First-principles data

Task: estimate the DFT (PBE) result for GeCTe4 (space group C2) (external pressure of 2 GPa).
Answer: V/N 28.4 Å³/atom

Q: What does PET-OMat-S (machine-learned potential) give for Be4TeO7 (space group F-43m) (external pressure of 12 GPa)?
A: The V/N is 8.8 Å³/atom.
When Be4TeO7 (F-43m) at ambient pressure is measured, the volume is 9.06 Å³/atom (diffraction).

Q: What does DFT (PBE) give for Co4Pd8PbSb3 (space group Pmm2)?
A: The V/N is 15.9 Å³/atom.

Task: estimate the GFN1-xTB (tight binding) result for titanium dioxide-II.
Answer: V/N 9.2 Å³/atom
Measurements on TiO2 (P42/mnm) find a volume of 10.38 Å³/atom (diffraction).

Task: estimate the PBE+U result for MgCo3Al8O16 (space group P-4m2).
Answer: V/N 9.8 Å³/atom

Task: estimate the PET-OMAD-S (machine-learned potential) result for HgMgSeTe (space group P4/mmm).
Answer: V/N 24.3 Å³/atom

Q: What does PET-OMat-S (machine-learned potential) give for TaNbS5 (space group Imma) (external pressure of 1 GPa)?
A: The V/N is 24.7 Å³/atom.

Task: estimate the DFT (PBEsol) result for WC-type niobium nitride.
Answer: V/N 10.6 Å³/atom
When it is measured, the volume is 10.44 Å³/atom (diffraction).

Q: What does r²SCAN+rVV10 give for In2PSb (space group P-4m2)?
A: The V/N is 29.9 Å³/atom.

Task: estimate the DFT-LDA result for zinc silicon nitride (space group R3m) (+2.4% equibiaxial strain in (0001)).
Answer: V/N 10.6 Å³/atom

Task: estimate the PET-OMat-S (machine-learned potential) result for Ti3MoAl8 (space group Imm2) (uniaxial strain ε = -3% along [100]).
Answer: V/N 15.6 Å³/atom

Q: What does MACE-MPA-0 (machine-learned potential) give for Si3CO8 (space group C2) (-0.75% biaxial strain in the (001) plane)?
A: The V/N is 12.2 Å³/atom.

Task: estimate the BLYP result for ordered FeS0.25Te0.75 (space group Pmm2) (remark: doubtful: it relaxed to a cell whose proportions differ from the given one's by over 8%).
Answer: V/N 24.9 Å³/atom

Task: estimate the DFT (PBE) result for ordered Ga0.75Al0.25N (space group P3m1).
Answer: V/N 11.5 Å³/atom

Q: What does SCAN give for MoGe3 (space group Pm-3n)?
A: The V/N is 15.6 Å³/atom.

Task: estimate the WC result for MgZnO2 (space group R3m).
Answer: V/N 11.8 Å³/atom